DFT results

Crystal	Space group	System	Functional	Remark	Result	measured
Ruddlesden–Popper Ba3Zr2O7	-	-	r2SCANh	-	atomic volume 16 A^3/atom	-
Ti4CoSb2	I4/mcm	-	r2SCAN+rVV10, for the best-conducting or the mean polarisation	above a zero of ε1 at 0.25 eV that is too damped to count	lowest plasmon energy for the most conductive or the average polarisation 17.46 eV	-
Rb2AgTaS4	Fddd	-	r2SCAN+rVV10	-	ΔEf -1.2 eV/atom	-
SnTe	Cmcm	-	r2SCAN+rVV10	-	shear modulus of elasticity 19 GPa; Young's modulus E 47 GPa	SnTe (Fm-3m): shear modulus = 20.8 GPa (isotropic average of measured elastic constants), Young's modulus = 51.2 GPa (ultrasonic pulse echo)
ordered In0.75Al0.25Sb	P-43m	(100) slab	r2SCAN+rVV10	-	ionization energy 4.4 eV	-
Sc4Pd2In5	Pbam	-	r²SCAN	-	atomic volume 21 A^3/atom	-
monoclinic Li2ZrO3	C2/c	(10-1) surface	r²SCAN	-	γ_surf 1.0 J m-2	-
Hf2CuGe2	P4/mbm	(110) slab	r²SCAN	-	γ_surf 1.4 J m-2	-
La2InTe	Cmcm	(111) slab	r2SCAN+rVV10	-	γ_surf 0.8 J m-2	-
Hf3Si2	P4/mbm	-	r2SCAN+rVV10	-	ΔEf -0.9 eV/atom	-
Ag2CdGeTe4	Pc	temperature: 300, mass of: Te, mass: 32.1	Boltzmann equation in r2SCAN, with Te's mass set to 32.1	-	average lattice thermal conductivity at 300 K (BTE, r2SCAN) with the atomic mass of one element changed 0.93 W/(m K); phonon thermal conductivity κph in the highest-κ direction at 300 K, from the Boltzmann equation with r2SCAN and a modified mass for one element 0.98 W/(m K); smallest principal component of the lattice thermal conductivity tensor at 300 K from the Boltzmann transport equation with r²SCAN and a modified mass for one element 0.86 W/(m K); κL,max/κL,min at 300 K (r²SCAN, BTE, mass of one element modified) 1.14; isotopically pure average lattice thermal conductivity at 300 K (r2SCAN, BTE, one element's mass changed) 0.93 W/(m K); r²SCAN BTE mode-averaged phonon linewidth normalized by frequency at 300 K with mass substitution on one element 2.98 %	-
Sc4FeAl3	P4/mmm	(103) slab	r²SCAN	-	work function 3.8 eV	-
K2GeAs2	Ibam	-	HSE	-	computed Eg^dir 1.71 eV	-
Zr4Ga2S	Pbam	(101) slab	r²SCAN	-	work function 3.3 eV	-
Fe3Pb	Pmmn	-	r2SCAN, from the optical spectrum	-	intraband plasma frequency 4.65 eV	-
Li2PdAl	F-43m	-	r2SCAN, from the Fermi surface	-	average plasma frequency ωp 7.64 eV	-
InSn4Bi	C2/m	-	r2SCAN, from the Fermi surface	-	average plasma frequency ωp 8.44 eV	-
Sr3As4	Fdd2	temperature: 900, carriers: holes, doping: 19	r2SCAN's bands with HSE06's correction to the gap (with spin-orbit coupling)	-	computed E_gap with SO coupling 1.15 eV	-
MnB4	P21/c	-	revTPSS	-	atomic volume 7 A^3/atom	MnB4 (C2/m): volume = 7.33 Å³/atom (diffraction)
Sc7Au2Se2	Imm2	-	HSE	-	computed band-gap energy 0.0 eV	-
A15 Zr3Sn	Pm-3n	-	r2SCAN, for the best-conducting or the mean polarisation	above a zero of ε1 at 2.60 eV that is too damped to count	lowest plasmon energy for the most conductive or the average polarisation 16.03 eV	-
CaFe4Sb12	Im-3	-	r²SCAN	-	ΔEf -0.1 eV/atom	-
ThTa2O7	C2/m	-	r²SCAN	-	computed band-gap energy 3.2 eV	-
Ag2W2O7	P-1	-	r2SCAN+rVV10	-	net magnetic moment μ 0.0 μB per atom	-